With r²SCAN, we obtain for NiAs-type PtPb a density of states within about 0.2 eV of the Fermi level of 0.462 states/eV per atom and a mean Fermi velocity of 8.386 10⁵ m/s.

Calculations on body-centered cubic V with PBEsol yield a density of states within about 0.2 eV of the Fermi level of 1.708 states/eV per atom, a mean Fermi velocity of 4.102 10⁵ m/s, a Drude plasma energy (mean over directions) of 8.446 eV and a resistivity times mean free path, ρλ (mean over directions) of 3.358 10⁻¹⁶ Ω m². In the lab, V (Im-3m) shows a plasma energy of 5.16 eV (Drude fit by eye to infrared optical constants).

With LAK, we obtain for D022 VAl₃ (+3% biaxial strain in the (001) plane, other dimensions held) (remark: doubtful) a density of states within about 0.2 eV of the Fermi level of 0.166 states/eV per atom.

Calculations on BaGe [Cmcm, orthorhombic] with PBEsol+SOC yield a density of states within about 0.2 eV of the Fermi level of 0.331 states/eV per atom.

With PBEsol, we obtain for NiAgRh2 [I4/mmm] a density of states within about 0.2 eV of the Fermi level of 1.459 states/eV per atom, a mean Fermi velocity of 2.950 10⁵ m/s, a spin polarisation near the Fermi level of -0.31 %, a shear modulus (Hill average) of 75.69 GPa, a Young's modulus (Hill average) of 202.9 GPa and an elastic constant C11 of 281.9 GPa.

Calculations on tetragonal YC₂ [I4/mmm, tetragonal] (at 12 GPa) with PBE yield a density of states within about 0.2 eV of the Fermi level of 0.242 states/eV per atom and a mean Fermi velocity of 9.766 10⁵ m/s.

With r²SCAN, we obtain for LiGa [Fd3̄m, cubic] (remark: doubtful) a density of states within about 0.2 eV of the Fermi level of 0.079 states/eV per atom and a Drude plasma energy (mean over directions) of 2.008 eV.

Calculations on TiMoN [R3m, rhombohedral] (on the lattice of TiMoC) with RPBE yield a density of states within about 0.2 eV of the Fermi level of 0.588 states/eV per atom and a mean Fermi velocity of 3.344 10⁵ m/s.

With PBEsol, we obtain for CaZn₂Sb₂ [P3̄m1, trigonal] a density of states within about 0.2 eV of the Fermi level of 0.046 states/eV per atom.

With r²SCAN, we obtain for L12 ScGa₃ (on the lattice of ScAl3) a density of states within about 0.2 eV of the Fermi level of 0.414 states/eV per atom, a Drude plasma energy (mean over directions) of 7.152 eV and a resistivity times mean free path, ρλ (mean over directions) of 8.914 10⁻¹⁶ Ω m².

With PW91, we obtain for SbGaNAs [Pmm2, orthorhombic] a density of states within about 0.2 eV of the Fermi level of 0.243 states/eV per atom and a mean Fermi velocity of 5.619 10⁵ m/s.

With optB88-vdW, we obtain for fcc Ca [Fm3̄m, cubic] (at 1 GPa) a density of states within about 0.2 eV of the Fermi level of 1.172 states/eV per atom, a mean Fermi velocity of 3.098 10⁵ m/s, a Drude plasma energy (mean over directions) of 3.401 eV and a resistivity times mean free path, ρλ (mean over directions) of 12.99 10⁻¹⁶ Ω m².

With r²SCAN, we obtain for TiPd₂Al [Fm3̄m, cubic] (on the lattice of ZrPd2Al) a density of states within about 0.2 eV of the Fermi level of 0.853 states/eV per atom and a mean Fermi velocity of 3.144 10⁵ m/s.

With PBEsol, we obtain for LaRu₂Si₂ [I4/mmm, tetragonal] (on the lattice of LaNi2Si2) a density of states within about 0.2 eV of the Fermi level of 0.469 states/eV per atom, a Drude plasma energy (mean over directions) of 4.851 eV, a Drude plasma energy (in the basal plane) of 3.826 eV, a Drude plasma energy (along c) of 6.428 eV, a resistivity times mean free path, ρλ (mean over directions) of 12.79 10⁻¹⁶ Ω m² and a resistivity times mean free path, ρλ (in the basal plane) of 19.91 10⁻¹⁶ Ω m².

Calculations on CaPt5 [P6/mmm] with r²SCAN yield a density of states within about 0.2 eV of the Fermi level of 0.549 states/eV per atom.

With PBE, we obtain for rock-salt TiN [Fm3̄m, cubic] (-3.6% uniaxial strain along [110]) a density of states within about 0.2 eV of the Fermi level of 0.419 states/eV per atom, a mean Fermi velocity of 6.950 10⁵ m/s, a Drude plasma energy (mean over directions) of 7.707 eV, a resistivity times mean free path, ρλ (mean over directions) of 6.045 10⁻¹⁶ Ω m², an energy relative to the unstrained cell of 18.15 meV/atom and a uniaxial stress, positive in tension of -16.98 GPa. Experimentally, unstrained TiN (Fm-3m) has a plasma energy of 7 eV.

Calculations on LaCu₂ [P6/mmm, hexagonal] (at 10 GPa) with r²SCAN yield a density of states within about 0.2 eV of the Fermi level of 0.564 states/eV per atom, a mean Fermi velocity of 5.673 10⁵ m/s, a Drude plasma energy (mean over directions) of 5.559 eV, a Drude plasma energy (in the basal plane) of 5.897 eV, a Drude plasma energy (along c) of 4.812 eV and a resistivity times mean free path, ρλ (mean over directions) of 10.52 10⁻¹⁶ Ω m².

With r²SCAN, we obtain for CuAl [P6̄m2, hexagonal] a density of states within about 0.2 eV of the Fermi level of 0.222 states/eV per atom, a mean Fermi velocity of 8.611 10⁵ m/s, a Drude plasma energy (mean over directions) of 6.079 eV, a Drude plasma energy (in the basal plane) of 6.014 eV, a Drude plasma energy (along c) of 6.209 eV and a resistivity times mean free path, ρλ (mean over directions) of 13.94 10⁻¹⁶ Ω m².

With r²SCAN, we obtain for ZrTi₂TaN₄ [P4mm, tetragonal] a density of states within about 0.2 eV of the Fermi level of 0.395 states/eV per atom, a shear modulus (Hill average) of 167.3 GPa, a Young's modulus (Hill average) of 420.6 GPa, an elastic constant C11 of 502.1 GPa, an elastic constant C12 of 247.9 GPa and an elastic constant C13 of 132.5 GPa.

With PBEsol, we obtain for perovskite-type LuRh₃B a density of states within about 0.2 eV of the Fermi level of 0.651 states/eV per atom, a Drude plasma energy (mean over directions) of 3.796 eV and a resistivity times mean free path, ρλ (mean over directions) of 11.96 10⁻¹⁶ Ω m².

With PBEsol, we obtain for B2 RhGa [Pm3̄m, cubic] a density of states within about 0.2 eV of the Fermi level of 0.421 states/eV per atom, a mean Fermi velocity of 4.707 10⁵ m/s, a shear modulus (Hill average) of 63.57 GPa, a Young's modulus (Hill average) of 173.4 GPa, an elastic constant C11 of 271.2 GPa and an elastic constant C12 of 182.5 GPa.

Calculations on VNbN₂ [P6̄m2, hexagonal] with r²SCAN yield a density of states within about 0.2 eV of the Fermi level of 0.253 states/eV per atom, a mean Fermi velocity of 3.312 10⁵ m/s, a Drude plasma energy (mean over directions) of 2.874 eV, a Drude plasma energy (in the basal plane) of 2.778 eV, a Drude plasma energy (along c) of 3.058 eV and a resistivity times mean free path, ρλ (mean over directions) of 21.93 10⁻¹⁶ Ω m².

Calculations on MoPt2-type WPt₂ with LDA yield a density of states within about 0.2 eV of the Fermi level of 0.538 states/eV per atom and a mean Fermi velocity of 5.806 10⁵ m/s.

With r2SCAN+D3(BJ), we obtain for Al₃NSb₂ [I4̄m2, tetragonal] a density of states within about 0.2 eV of the Fermi level of 0.101 states/eV per atom.